DFT results

Co₉NbTa₂ (No. 160) by WC → computed band gap E_g 0.0 eV
Al₂BiLaO₆ (No. 121), +1.5% equibiaxial strain in (001) by HSE06@PBE → computed band gap E_g 3.9 eV
rock-salt magnesium selenide (No. 225) by PBE0 → computed band gap E_g 3.4 eV; vs experiment: MgSe (zinc blende, F-43m): band gap = 4.05 eV (300 K)
RbF (F-43m) by GW (G0W0@PBE) → computed band gap E_g 8.1 eV; vs experiment: RbF (rock salt, Fm-3m): band gap = 10.3 eV (mostly low-temperature values)
Ta2Nb3C5 (R-3m), -1% biaxial strain in the (0001) plane by GGA-PBE → computed band gap E_g 0.0 eV
WMoS4 (P-6m2), at 4.5 GPa by B3LYP → computed band gap E_g 1.7 eV; vs experiment: WMoS4 (alloy, P63/mmc) at ambient pressure: band gap = 1.4 eV (photoluminescence at ambient conditions)
gallium(III) phosphide, constrained to the AlP lattice by LAK → computed band gap E_g 2.3 eV; vs experiment: unstrained GaP (cubic, F-43m): band gap = 2.26 eV (300 K)
PbSiC₂ (No. 160), -3% biaxial strain in (0001), no Poisson relaxation by PBE0@PBE → computed band gap E_g 1.7 eV